{"compound": "Ni2CuIn", "space_group": "P4/mmm", "system": "lattice fixed to that of Pd2CuIn", "method": "HSE12s", "calculated bandgap [eV]": 0.0}
{"compound": "AgMnO2", "space_group": "C2/m", "system": "ε_biax = -2% in the (100) plane", "method": "HISS", "remark": "not the ground state", "calculated bandgap [eV]": 2.8, "experiment": "unstrained AgMnO2 (C2/m): band gap = 1.43 eV (powder, indirect optical transition)"}
{"compound": "CaTiNbIr2", "space_group": "I-4m2", "method": "HSE06", "calculated bandgap [eV]": 0.0}
{"compound": "Cd2SO", "space_group": "P-4m2", "method": "WC", "calculated bandgap [eV]": 0.0}
{"compound": "MgCdHg2Se4", "space_group": "I-42m", "system": "-1.6% uniaxial strain along [100]", "method": "r2SCAN", "calculated bandgap [eV]": 0.6}
{"compound": "rhombohedral InSe", "system": "ε_biax = -2% in the (0001) plane", "method": "HSEsol", "calculated bandgap [eV]": 1.4, "experiment": "unstrained InSe (rhombohedral, R3m): band gap = 1.32 eV (indirect)"}
{"compound": "NbRu2Al", "space_group": "Fm-3m", "system": "+0.5% uniaxial strain parallel to [111]", "method": "AM05", "calculated bandgap [eV]": 0.0}
{"compound": "Sc2GaN3", "space_group": "Immm", "system": "on the lattice of Sc2AlN3", "method": "HSE06", "calculated bandgap [eV]": 1.9}
{"compound": "TiMo2AlN4", "space_group": "P3m1", "method": "HSE06", "calculated bandgap [eV]": 0.0}
{"compound": "Sb3Se2", "space_group": "R-3m", "system": "ε_biax = -3.6% in the (0001) plane", "method": "WC", "calculated bandgap [eV]": 0.0}
{"compound": "La2Zr3Zn2", "space_group": "R3m", "method": "MS0", "calculated bandgap [eV]": 0.0}
{"compound": "ordered NaInS1.5Se0.5", "space_group": "C2", "method": "HSE06", "calculated bandgap [eV]": 2.9, "experiment": "NaInS1.5Se0.5 (alloy, R-3m): band gap = 2.89 eV (optical reflectance)"}
{"compound": "Ta2ZnAl", "space_group": "Amm2", "system": "ε_biax = +2% in the (001) plane", "method": "r2SCAN", "calculated bandgap [eV]": 0.0}
{"compound": "YCu3Zn2", "space_group": "Cmmm", "method": "r2SCAN", "calculated bandgap [eV]": 0.0}
{"compound": "CaAu2GaGe", "space_group": "I4mm", "system": "lattice fixed to that of CaRh2GaGe", "method": "optB86b-vdW", "calculated bandgap [eV]": 0.0}
{"compound": "ordered Mg0.5Zn0.5C2N2S2", "space_group": "I-4", "method": "r2SCAN0", "calculated bandgap [eV]": 6.3}